First-principles data

Ti₂Nb₂WRu₃ in I4mm; GGA-PBEsol; DOS within ~0.4 eV of EF: 0.614 states/eV per atom; isotropic shear modulus μ (Hill approximation): 89.99 GPa; aggregate Young's modulus Y (VRH): 240.0 GPa; highest phonon frequency at q = 0 for the cell used in the calculation: 314.2 1/cm; total energy minus that of the P4mm configuration in which 17% of pairs are unlike: -17.18 meV atom⁻¹; isotropic Poisson ratio (VRH): 0.334
Cu3Au-type VPt₃, +1% biaxial strain in the (001) plane; r2SCAN-L; atomic volume: 15.2 Å3/atom; vs experimental value: unstrained VPt3 (Pm-3m): volume 14.59 Å³/atom (diffraction)
gallium tantalate in Pnc2; r²SCAN; atomic volume: 10.7 Å3/atom
CsCuGeF₆ in P312; PET-MAD-S 1.6 (machine-learned potential); wavenumber of the lowest-lying optical phonon at the Brillouin zone centre (negative if imaginary): 27.32 1/cm
delta-Pd₂Al₃, +3.38% shear strain between [0001] and [11-20]; revTPSS; computed band-gap energy: 0.00 eV
CrMoO6 in P4/mmm; r²SCAN; crystal density: 3.981 g/cm^3; average nearest-neighbor distance ⟨dNN⟩: 1.833 Å; lattice parameter a: 3.716 Å; lattice constant c: 7.371 Å; Cr-site bond length averaged over the 6 nearest neighbours: 1.836 Å
Cs₂RbAsF₆ in Fm3̄m; GGA-PBEsol; computed Eg^dir: 4.486 eV
L12 Pt₃Al; HSE; computed band-gap energy: 0.00 eV
tetragonal barium tungstate, -3.6% uniaxial strain along [001]; HSE; lattice parameter a: 5.720 Å; lattice constant c: 12.26 Å; crystal density: 6.379 g/cm^3; average nearest-neighbor distance ⟨dNN⟩: 1.937 Å; smallest first-neighbour distance of oxygen: 1.783 Å; longest O–neighbour distance in the first coordination sphere: 1.783 Å; vs experimental value: unstrained BaWO4 (I41/a): a = 5.604, c = 12.708 Å (X-ray powder diffraction); unstrained BaWO4 (tetragonal, I41/a): density 6.4 g/cm³
V5Pb in Cmmm; PET-MAD-S 1.6 (machine-learned potential); atomic volume: 14.9 Å3/atom
Ba₂SnTe₅ in Cm; AM05; DOS within ~0.2 eV of EF: 0.081 states/eV per atom
In3S4 in C2/m; PET-OMat-S (machine-learned potential); enthalpy of formation: -0.52 eV atom⁻¹
La2Pd2O7 in Fd-3m, on the lattice of La2Ni2O7; HSE; computed band-gap energy: 2.26 eV
SrGeCl₆ in Fm3̄m; SevenNet-0 (machine-learned potential); atomic volume: 35.8 Å3/atom
In₂B₂NAs₃ in Amm2, at 9 GPa; HSE; computed band-gap energy: 0.00 eV
CrNi₃Te₄ in R3m, spins 120° spiral; GGA-PBEsol (remark: doubtful); E − E(FM start): 36.83 meV per Cr atom
In₅GaSb₆ in C222; r²SCAN; atomic volume: 34.1 Å3/atom
VMnFe₄ in F4̄3m, on the lattice of VMoFe4; PET-OMat-S (machine-learned potential); B0: 141 GPa
La₄AsTe₃ in R3̄m; r²SCAN; lattice parameter a: 4.504 Å; lattice constant c: 45.12 Å; crystal density: 6.369 g/cm^3; average nearest-neighbor distance ⟨dNN⟩: 3.170 Å
carbon disulfide in P4₂/mnm; GW (G0W0 from r2SCAN); computed Eg^dir: 6.099 eV
MgZn₃SeTe₃ in P3m1; GGA-PBEsol (remark: doubtful); mean high-frequency relative permittivity: 7.870; direction-averaged n(0): 2.805
Hg3S2Te in P63mc, on the lattice of Cd3S2Te; ωB97X; computed band-gap energy: 3.47 eV
Mg2C in Fm-3m, +2% uniaxial strain along [111], other dimensions held; r²SCAN; strain-induced change in total energy: 2.799 meV atom⁻¹; stress along the uniaxial loading direction (positive for tension): 3.309 GPa
InGa₄P₂As₃ in Imm2, -3% uniaxial strain along [010], other dimensions held; PET-OMat-S (machine-learned potential); strain-induced change in total energy: 8.453 meV atom⁻¹; stress along the uniaxial loading direction (positive for tension): -3.944 GPa
Zr₄FeNiAs₂ in Pm; N12; atomic volume: 17.0 Å3/atom
Mg₃Cu₄In in I4/mmm; r2SCAN+SOC; DOS within ~0.2 eV of EF: 0.223 states/eV per atom
Pd₅P in Cmme; GGA-PBEsol; DOS within ~0.4 eV of EF: 0.879 states/eV per atom
Se₂S in P2₁, at 2 GPa; HSE06+D3; computed band-gap energy: 2.25 eV
Fe₂MnPt in Fm3̄m; r²SCAN; DOS within ~0.2 eV of EF: 0.705 states/eV per atom; mean carrier speed at the Fermi energy: 3.762 10⁵ m/s; spin polarization near the Fermi level: -61.59 %; largest atomic spin magnetic moment: 3.520 μ_B
Pt₂Ni₃IrAl₆ in Amm2; SCAN; DOS within ~0.4 eV of EF: 0.389 states/eV per atom
PuGa in Cmmm; GGA-PBEsol; atomic volume: 19.9 Å3/atom
Rh₃NiGa₂ in P3̄m1, -3% uniaxial strain along [1-100], other dimensions held; BEEF-vdW; DOS within ~0.2 eV of EF: 0.800 states/eV per atom; spin polarization near the Fermi level: -43.85 %; largest atomic spin magnetic moment: 0.672 μ_B